DFT results

Calculations on MoCoNi3Si7 (R3m) with r2SCAN yield an electronic DOS in a window of about ±0.4 eV centered on the Fermi energy of 0.402 states/eV per atom.

Calculations on N substituting for O (next to 2 Si and 1 Sn) in SnSi3O8 (Cmmm) (6.25% N) with LDA (remark: doubtful) yield a largest on-site spin moment of 0.469 Bohr magnetons.

Calculations on the (11-20) surface of CaHgF2I2 (R-3m) (7.8 Å film) with PET-MAD-S 1.6 (machine-learned potential) yield a surface energy γ of 0.02 J m⁻².

Calculations on the (11-20) surface of TaNbC2 (R-3m) (9.4 Å film) with PBE yield an electronic DOS in a window of about ±0.2 eV centered on the Fermi energy of 0.370 states/eV per atom.

With LDA, we obtain for the F_{i} (q = 0) defect in graphite (C) (P6_3/mmc) (36-atom supercell, elemental reference states) (remark: doubtful: it includes the strain energy of another functional's geometry) a defect formation energy of -0.10 eV.

With r²SCAN+D3(BJ), we obtain for a nanosheet of rhombohedral BiSbSTe2 (R3m) (3 monolayers) (remark: doubtful) a valence band maximum below the vacuum level of 3.98 eV.

Calculations on the rhombohedral MoNaO2(11-20) surface (R-3m) (7.1 Å thick layer) with r2SCAN yield a work function of 2.35 eV.

Calculations on alpha-quartz GeO2 with HSE06@PBE yield a computed band gap of 5.05 eV. Experiment gives it a band gap of 6.6 eV (hexagonal, quartz type).

Calculations on the orthorhombic SnCa2(001) surface (19.2 Å thick layer) with PBE yield a surface energy γ of 0.96 J m⁻².

With PBE, we obtain for a neutral Cu interstitial in diamond cubic Si (Fd-3m) (32-atom cell) (remark: doubtful) a net μ_spin per cell of 0.276 Bohr magnetons and a largest on-site spin moment of 0.023 Bohr magnetons.

With PBEsol, we obtain for Al substituting for Ge (site 2 of 2) in Sn2GeSi (P3m1) (1 in 8) an a of 4.254 Å, a cell length c of 14.11 Å, a mean dopant–neighbour distance over the 4 closest atoms of 2.585 Å and a relative change in volume per atom of -0.024 %.

With LDA, we obtain for the Te_{P} defect in cubic Zn3AgTiP4 (P-43m) (substitution level 1/16) (remark: doubtful) an electronic DOS in a window of about ±0.4 eV centered on the Fermi energy of 0.316 states/eV per atom.

With LDA, we obtain for rhombohedral Hf3S5Se (R3) a directionally averaged hole effective mass (harmonic mean) of 0.718 m0.

Calculations on orthorhombic Sn2MgO3 (Cmc2_1) with PBE+D3(BJ) yield a volume of 16.9 Å³/atom.

Calculations on rocksalt NbC with r2SCAN (remark: doubtful) yield an electronic DOS in a window of about ±0.4 eV centered on the Fermi energy of 0.347 states/eV per atom.

With rev-vdW-DF2, we obtain for monoclinic Mo2Te3S (Cm) an a of 28.35 Å, a unit cell dimension b of 3.439 Å, a cell length c of 5.940 Å, a ρ of 7.100 g/cm3, an avg. NN distance rNN of 2.572 Å and a conventional unit cell angle β of 101.4 deg.

Calculations on monoclinic CdMgCa2Si4O12 (C2) with PET-OMat-S (machine-learned potential) yield a ΔE_mix vs. C2/c CaMgSi2O6 and C2/c CaCdSi2O6 of 6.568 meV/atom.

Calculations on the P_{O} defect (next to 2 Mg and 4 Zn) in cubic Zn3MgO4 (Pm-3m) (substitution level 1/16) with PBEsol (remark: doubtful) yield a net μ_spin per cell of 0.367 Bohr magnetons and a largest on-site spin moment of 0.069 Bohr magnetons.

Calculations on the body-centered cubic Au(111) surface (13.1 Å thick layer) with PBEsol yield a work function of 5.08 eV. As measured, Au (Fm-3m) has a work function of 5.31 eV ((111) face).

Calculations on a sheet of 1T-PtSe2 (P-3m1) (2 layers) with PBE+D3(BJ) yield an electron affinity of 4.59 eV.

With PBE, we obtain for the N_{O} defect (site 1 of 6) in orthorhombic Zr3HfO8 (Amm2) (x_N = 6.25%) an a of 3.614 Å, a unit cell dimension b of 7.315 Å, a cell length c of 10.47 Å, a mean dopant–neighbour distance over the 2 closest atoms of 2.091 Å and a relative change in volume per atom of 0.716 %.

Calculations on a nanosheet of hexagonal PbBr2 (P6_3mc) (3 monolayers) with LDA (remark: doubtful) yield an electron affinity of 4.72 eV.

With PBEsol, we obtain for monoclinic Ti2GeO6 (C2) (remark: doubtful) a directionally averaged hole effective mass (harmonic mean) of 2.748 m0.

With LDA, we obtain for the In_{Ga} (q = 0) defect (site 3 of 5) in monoclinic Ga5InN6 (Pm) (24-atom supercell, elemental reference states) (remark: doubtful: it includes the strain energy of another functional's geometry) a defect formation energy of 1.07 eV.